CdZrTa2O8 in Cm was studied in DFT-PBEsol, where its theoretical smallest direct gap equals 3.274 eV.

Within PBE0@PBE, LuAlO3 (LuAP) in R3m (-3% (0001) biaxial strain, out-of-plane dimension fixed) is found to have a theoretical smallest direct gap of 6.732 eV.

Within DFT-HSE06, ZrTi3O8 in P2/m is found to have a theoretical smallest direct gap of 3.587 eV.

Mo3TiS5Se3 in P3m1 was studied in GFN1-xTB (tight binding) (remark: doubtful: it relaxed to a cell whose proportions differ from the given one's by over 8%; without LO-TO splitting), where its highest-frequency Γ mode without LO–TO splitting equals 389 1/cm.

Within DFT-PBE, TiCoAgAl in P4mm ((001) biaxial strain, ε = -3.6%) is found to have a theoretical VBM–CBM gap of 0.00 eV.

rock-salt lead selenide in Fm-3m (uniaxially strained by +0.8% along [110]) was studied in mBJ, where its theoretical smallest direct gap equals 0.860 eV. Experimentally, unstrained PbSe (rocksalt, Fm-3m) has a smallest direct gap of 0.29 eV (300 K, direct).

Within DFT-HSE06, Na2CaZrO4 in C2/m is found to have a theoretical VBM–CBM gap of 5.27 eV.

Within DFT-PBE, Pd3Ni5Si8 in Pm ((010) biaxial strain, ε = -3%) is found to have a volume of 13.1 Å³ per atom.

In3AlN4 in C2/m (uniaxially strained by -1% along [001]) was studied in HSE06@PBE, where its theoretical VBM–CBM gap equals 1.66 eV.

Within rSCAN, CdO (cadmium oxide) in Fm-3m (remark: doubtful: it includes the strain energy of another functional's geometry) is found to have a ΔH_f of -1.25 eV atom⁻¹. Experimentally, CdO (Fm-3m) has a formation enthalpy of -61.7 kcal/mol (monteponite, 298 K).

Within DFT-PBE, Na2FeO4 in Cmcm (-2.4% biaxial strain in the (001) plane, other dimensions held) is found to have a net magnetic moment μ of 0.29 μB/atom.

Ga2Al3Sb5 in Imm2 (-2.25% (100) biaxial strain, out-of-plane dimension fixed) was studied in rSCAN (remark: doubtful), where its electron effective mass m* equals 0.17 m₀.

GaBP2 in P-4m2 was studied in GW (G0W0@PBEsol), where its theoretical VBM–CBM gap equals 1.08 eV.

RuCo2Ni2Si10 in R3m was studied in DFT-PBEsol, where its ΔH_f equals -0.51 eV atom⁻¹.

Within SevenNet-0 (machine-learned potential), Ti4PtZn in C2/m is found to have a volume of 16.2 Å³ per atom.

ZrTa2Mo in P2/m (at 10 GPa) was studied in DFT (LDA), where its density of states within about 0.2 eV of the Fermi energy equals 1.137 states/eV per atom and its average v_F equals 3.764 10⁵ m/s.

Within DFT-PBE, alpha-manganese(II) sulfate ((100) biaxial strain, ε = -0.75%) is found to have a volume of 12.4 Å³ per atom. When unstrained MnSO4 (Cmcm) is measured, the volume is 12.09 Å³/atom (diffraction).

SrZrO3 (SZO) in Imma (in the unit cell of SrRuO3) was studied in vdW-DF-cx, where its theoretical smallest direct gap equals 3.769 eV.

Within DFT-PBE, Pb2NbSnO6 in Pmm2 is found to have a volume of 16.4 Å³ per atom.

TiVO4 in Pc (uniaxially strained by -0.75% along [010]) was studied in DFT-PBEsol, where its theoretical VBM–CBM gap equals 0.00 eV.

Cd4GeSiO8 in P3m1 was studied in PBE0@PBE, where its theoretical smallest direct gap equals 3.431 eV.

Li2TaNbO6 in I4mm ((001) biaxial strain, ε = +0.75%) was studied in GW (G0W0@PBE), where its theoretical smallest direct gap equals 3.466 eV.

Within PET-MAD-S 1.6+D3(BJ) (machine-learned potential), In2PAs in P-4m2 (+1.6% (110) biaxial strain, out-of-plane dimension fixed) is found to have a minimum optical phonon frequency ω_min at the Γ point (imaginary modes negative) of 63.26 1/cm.

Within PBE+D3(BJ), orthorhombic silicon disulfide (P = 2 GPa) is found to have an a-axis length of 5.202 angstrom, a cell length b of 9.014 angstrom, a c-axis lattice parameter of 5.456 angstrom, a crystal density of 2.394 g/cm³, an average nearest-neighbor distance of 2.131 angstrom and a min. Si–1NN distance of 2.131 angstrom. In the lab, SiS2 (Ibam) shows a = 5.564 Å (structure determination, on the paper's own axes). In the lab, SiS2 (Ibam) at ambient pressure shows a density of 2020 kg/m³, or 2.02 g/cm³ (298 K).

Within DFT-PBE, Fe3Co5B4 in Amm2 (under uniaxial strain of +3% in the [010] direction, other dimensions fixed) is found to have an average nearest-neighbor distance of 2.110 angstrom, a min. Fe–1NN distance of 2.149 angstrom and a longest Fe bond length in the first coordination shell of 2.768 angstrom.

Within revTPSS, MnBi in P63/mmc is found to have a net magnetic moment μ of 1.75 μB/atom. In the lab, it shows a saturation moment per atom of 1.9 μB (NiAs type).

Within PBE0, YScSi2O7 in C2 (+3% biaxial strain in the (010) plane, other dimensions held) is found to have a theoretical smallest direct gap of 7.357 eV.

Within rev-vdW-DF2, BaSrTi2O6 in P4/mmm (at 6 GPa) is found to have an electron effective mass m* of 0.56 m₀.

Within DFT-PBEsol, LaTiNO2 in Pmma is found to have a ΔH_f of -2.81 eV atom⁻¹.

L10 CoPt was studied in DFT-PBEsol, where its C12 equals 113.1 GPa, its C13 equals 183.8 GPa, its C33 equals 349.0 GPa, its C44 equals 150.6 GPa, its largest single-site spin moment (m_max) equals 1.827 μ_B and its Poisson's ratio (Hill) equals 0.287. In the lab, CoPt (P4/mmm) shows an ordered moment of 1.7 μB (for Co, on a powder).

HfTiV2O8 in Pm (-3% biaxial strain in the (001) plane, other dimensions held) was studied in DFT-PBEsol, where its density of states within about 0.4 eV of the Fermi energy equals 0.222 states/eV per atom, its spin polarization near E_F equals 80.85 % and its largest single-site spin moment (m_max) equals 1.025 μ_B.

Cd3SSeTe in Imm2 was studied in Stillinger-Weber (force field), where its minimum optical phonon frequency ω_min at the Γ point (imaginary modes negative) equals 74.23 1/cm.